DFT results

According to DFT (r2SCAN), Cs2KIrO6 (No. 225) has an atomic volume of 18.3 Å³ per atom.
At the DFT (PBEsol) level, BaMgO2 (No. 129) (remark: doubtful) shows a hole conductivity effective mass (directional harmonic mean) of 1.458 m₀.
At the DFT (PBEsol) level, Ni5Pd3Ag2 (C2) (remark: doubtful: it relaxed to a cell whose proportions differ from the given one's by over 8%) shows an atomic volume of 13.0 Å³ per atom.
According to hybrid DFT (HSE06), NiAgBi4 (No. 123) has an electronic density of states near the Fermi level (within about 0.2 eV) of 0.376 states/eV per atom.
At the mBEEF level, TaNi5 (Cmmm) (-1.5% biaxial strain in the (001) plane) shows an electronic density of states near the Fermi level (within about 0.2 eV) of 0.815 states/eV per atom.
According to MACE-MPA-0 (machine-learned potential), LaNbAl4 (F-43m) has an atomic volume of 18.7 Å³ per atom.
According to PET-OMAD-S (machine-learned potential), W2SeO5 (No. 139) (remark: doubtful: the cell and its end members may not have kept one structure) has a mixing energy relative to WO3 and WSe3 in the Pm-3m structure of 122.5 meV atom⁻¹.
At the DFT (r2SCAN) level, CsRb2ReO4 (No. 82) ((001) plane strained biaxially by +1.6%) shows a total (electronic + ionic) dielectric constant of 8.7.
According to DFT (PBEsol), CsRb2TaSe4 (No. 121) has a calculated Eg (direct) of 2.042 eV.
At the MACE-MPA-0+D3(BJ) (machine-learned potential) level, ordered Ga2Se0.5S2.5 (No. 8) shows an atomic volume of 20.6 Å³ per atom.
At the DFT (r2SCAN) level, Ba2ZnTe2F2 (No. 115) (shear strain of +1.12% between the [001] and [100] directions) shows a calculated E_gap of 1.95 eV.
At the DFT (PBEsol) level, Ti3Mo3SnGe (No. 146) shows a bulk modulus of 183 GPa.
According to DFT (r2SCAN), Mg2CoPtSb2 (P-4m2) has a crystallographic density Dx of 7.784 g cm⁻³, a mean distance to the closest neighbouring atom of 2.598 Å, an average nearest-neighbor distance around Co (CN = 8) of 2.622 Å and an average nearest-neighbor distance around Pt (CN = 8) of 2.713 Å.
At the DFT (PBEsol) level, ordered Sc0.5Al0.5N (No. 160) shows a calculated Eg (direct) of 3.099 eV.
According to hybrid DFT (HSE06), Mg3Se2Te (Imm2) has an E_form of -1.28 eV per atom.
According to DFT (PBEsol), ordered Ga0.8Al0.2N (No. 82) has an elastic constant C13 of 149.4 GPa, an elastic constant C33 of 273.9 GPa, an elastic constant C44 of 156.0 GPa, a Poisson's ratio νH in the Hill approximation of 0.262, a Vickers hardness HV from an empirical formula of 16.29 GPa and a longitudinal sound speed in the polycrystalline material of 7.747 km/s.
At the PET-OMat-S (machine-learned potential) level, Sc3Zn2Ga (No. 164) shows a Voigt–Reuss–Hill shear modulus of 40.36 GPa, a Young's modulus (Voigt–Reuss–Hill average) of 102.8 GPa, an elastic constant C11 of 153.2 GPa, an elastic constant C12 of 46.66 GPa, an elastic constant C13 of 28.13 GPa and an elastic constant C33 of 169.6 GPa.
At the DFT (PBEsol) level, AuInTe2 (No. 1) shows a hole conductivity effective mass (directional harmonic mean) of 0.604 m₀, a Voigt–Reuss–Hill shear modulus of 12.51 GPa, a Young's modulus (Voigt–Reuss–Hill average) of 32.59 GPa, a Poisson's ratio νH in the Hill approximation of 0.303 and a longitudinal sound speed in the polycrystalline material of 2.363 km/s.
At the PET-MAD-S 1.6+D3(BJ) (machine-learned potential) level, WSTe (No. 160) ((0001) plane strained biaxially by -1.5%) shows a strain energy of 6.366 meV atom⁻¹ and an average of the two in-plane principal stresses (tension taken as positive) of -3.379 GPa.
According to RPA@r2SCAN, TiNb3C2N2 (No. 139) has an E_form of -1.01 eV per atom.
According to GFN1-xTB (tight binding), Si2CGe (No. 122) ((001) plane strained biaxially by -2.25%) has an atomic volume of 15.7 Å³ per atom.
Experiment gives HfPd (Cmcm) a formation enthalpy of -0.6986 eV/atom (high-temperature mixing calorimetry at 1400 K). At the hybrid DFT (HSE06) level, HfPd (No. 63) (remark: doubtful: it includes the strain energy of another functional's geometry) shows an E_form of -0.79 eV per atom.
According to optB86b-vdW, MnNi5 (No. 65) (shear strain of +1.12% between the [100] and [010] directions) has a magnetic moment of 1.01 μB/atom.
At the r2SCAN+D4 level, CuInSiS4 (No. 82) ((001) plane strained biaxially by -0.5%) shows a lowest zone-center optical phonon frequency (negative if imaginary) of 85.61 cm^-1, an average ε∞ of 6.240 and a direction-averaged n(0) of 2.498.